DFT results

When a germanium-for-arsenic substitution (GeAs) (8-fold site) in CsMg₄As₃ (cesium magnesium arsenide) (space group #123) (1-in-12 replacement) is calculated with DFT (PBEsol), the theoretical largest gap near EF is 1.030 eV and the theoretical energy of the lowest unoccupied state relative to the highest occupied state is 0.000 eV.
We ran HSE06 hybrid DFT on a phosphorus-for-titanium substitution (PTi) in anatase (titanium dioxide) (1-in-10 replacement) and found that its theoretical largest gap near EF is 3.221 eV and its theoretical energy of the lowest unoccupied state relative to the highest occupied state is 0.000 eV. Experimentally, undoped TiO2 (anatase, I41/amd) has a band gap of 3.2 eV (bulk).
When a neutral Al vacancy (site 3 of 3) in InGaAl3N5 (space group Cm) (30-atom cell) is calculated with DFT-LDA, the theoretical largest gap near EF is 1.657 eV and the theoretical energy of the lowest unoccupied state relative to the highest occupied state is 0.044 eV.
We ran CAM-B3LYP on a germanium-for-sulfur substitution (GeS) in cinnabar (mercury sulfide) (1-in-12 replacement) (remark: doubtful) and found that its theoretical largest gap near EF is 3.848 eV. In experiments on undoped HgS (α (cinnabar, hexagonal), P3121), the band gap is 2.0 eV.
When triclinic copper tungstate is calculated with PBE0 (remark: not the ground state; doubtful), the theoretical largest gap near EF is 3.698 eV. Experimentally, it has an optical gap of 2.3 eV (from a fit that assumes an indirect gap, at room temperature, by optical absorption, on a single crystal).
We ran r2SCAN meta-GGA on As substituting for Se (next to 2 Mo and 1 Zr) in a sheet of ZrMoSe4 (1 in 24) (remark: doubtful: a missing or small moment may come from starting with too little spin, or none) and found that its theoretical largest gap near EF is 0.331 eV and its theoretical energy of the lowest unoccupied state relative to the highest occupied state is 0.000 eV.
When a gallium-for-zinc substitution (GaZn) in Sr₃ZnPtO₆ (strontium zinc platinum oxide) (space group #167) (1-in-4 replacement) is calculated with r2SCAN meta-GGA, the theoretical largest gap near EF is 2.670 eV and the theoretical energy of the lowest unoccupied state relative to the highest occupied state is 0.000 eV.
We ran r2SCAN meta-GGA on an arsenic-for-mercury substitution (AsHg) in orthorhombic mercuric oxide (1-in-16 replacement) and found that its theoretical largest gap near EF is 0.919 eV and its theoretical energy of the lowest unoccupied state relative to the highest occupied state is 0.000 eV. When undoped HgO (Pnma) is measured, the band gap is 2.15 eV (300 K).